DFT results

compound & space group & method & remark & result & observed \\
\hline
Hf$_2$VF$_{10}$ & No. 47 & r2SCAN+U & - & maximum on-site magnetic moment 2.24 Bohr magnetons; saturation magnetisation μ_0M_s 0.00 T; energy of the lowest non-ferromagnetic order relative to the ferromagnetic state -20 meV per magnetic atom & - \\
Fe$_5$O$_5$F$_3$ & No. 1 & r2SCAN+U & - & maximum on-site magnetic moment 3.91 Bohr magnetons; saturation magnetisation μ_0M_s 0.98 T; energy of the lowest non-ferromagnetic order relative to the ferromagnetic state -118 meV per magnetic atom & - \\
Fe$_2$AsO$_6$ & No. 31 & r2SCAN+U & - & maximum on-site magnetic moment 3.77 Bohr magnetons; saturation magnetisation μ_0M_s 0.00 T; abs(P(E$_F$)) 0.0 %; energy of the lowest non-ferromagnetic order relative to the ferromagnetic state -9.9 meV per magnetic atom & - \\
RbCrBr$_3$ & No. 14 & r2SCAN+rVV10 & - & maximum on-site magnetic moment 3.52 Bohr magnetons; saturation magnetisation μ_0M_s 0.00 T; energy of the lowest non-ferromagnetic order relative to the ferromagnetic state -3 meV per magnetic atom & - \\
Ag$_2$CdFe$_2$S$_5$ & No. 36 & r2SCAN & - & maximum on-site magnetic moment 3.41 Bohr magnetons; saturation magnetisation μ_0M_s 0.00 T; energy of the lowest non-ferromagnetic order relative to the ferromagnetic state -468 meV per magnetic atom & - \\
YCo$_4$Ga & No. 187 & r2SCAN & - & maximum on-site magnetic moment 1.81 Bohr magnetons; saturation magnetisation μ_0M_s 0.77 T; abs(P(E$_F$)) 49 %; energy of the lowest non-ferromagnetic order relative to the ferromagnetic state 58.2 meV per magnetic atom & YCo4Ga (alloy, P6/mmm): saturation moment per atom = 0.7167 μB (4 K, magnetisation to 9 T); YCo4Ga (alloy, P6/mmm): ordered moment = 0.7 μB (for Co, 2 K, powder neutron diffraction) \\
Mn$_3$Fe$_3$Si$_2$ & No. 229 & PBE & - & maximum on-site magnetic moment 1.94 Bohr magnetons; saturation magnetisation μ_0M_s 1.46 T; abs(P(E$_F$)) 26 %; energy of the lowest non-ferromagnetic order relative to the ferromagnetic state 81 meV per magnetic atom & - \\
Na$_4$FeO$_5$ & No. 85 & r2SCAN+U & - & maximum on-site magnetic moment 2.43 Bohr magnetons; saturation magnetisation μ_0M_s 0.00 T; energy of the lowest non-ferromagnetic order relative to the ferromagnetic state -6 meV per magnetic atom & - \\
KCr2F6 & C2/c & r2SCAN+U & - & maximum on-site magnetic moment 3.09 Bohr magnetons; saturation magnetisation μ_0M_s 0.00 T; energy of the lowest non-ferromagnetic order relative to the ferromagnetic state -5 meV per magnetic atom & - \\
MnHfO$_3$ & No. 148 & r2SCAN & - & maximum on-site magnetic moment 4.17 Bohr magnetons; saturation magnetisation μ_0M_s 0.00 T; energy of the lowest non-ferromagnetic order relative to the ferromagnetic state -18 meV per magnetic atom & - \\
Fe2V2MoO11 & P3 & r2SCAN+U & - & maximum on-site magnetic moment 3.99 Bohr magnetons; saturation magnetisation μ_0M_s 0.00 T; energy of the lowest non-ferromagnetic order relative to the ferromagnetic state -9 meV per magnetic atom & - \\
BaNd$_2$CuO$_5$ & No. 127 & r2SCAN & 4f moments left out; the magnetic order is undecided & maximum on-site magnetic moment 0.61 Bohr magnetons; saturation magnetisation μ_0M_s 0.09 T; energy of the lowest non-ferromagnetic order relative to the ferromagnetic state 0.0 meV per magnetic atom & - \\